Compound & Symmetry & Case & Theory & Remark & Result & expt. \\
\hline
Sc2ZnAl & P4/mmm, #123 & +3% equibiaxial strain in (110) & SG4 & - & mean density of states in a window of roughly ±0.2 eV centred on E_F 0.667 states/eV per atom; average electron speed at the Fermi level 3.456 10⁵ m/s; strain energy 18.07 meV per atom; average in-plane normal stress (+ tensile, − compressive) 5.015 GPa & - \\
CdO & Fm-3m & -1.6% biaxial strain in the (001) plane & r2SCAN meta-GGA & without LO-TO splitting & highest Γ-point phonon frequency 307 1/cm & unstrained CdO (rocksalt, Fm-3m): highest zone-centre phonon = 262 cm⁻¹ (infrared measurements) \\
Cd3BAsO3 & P63/mmc, #194 & - & r2SCAN+D4 & doubtful: it includes the strain energy of another functional's geometry & formation energy -1.3 eV/atom & - \\
PdAu4Sn & C2/m & +0.75% biaxial strain in the (010) plane & r2SCAN meta-GGA & - & theoretical energy gap 0.0 eV & - \\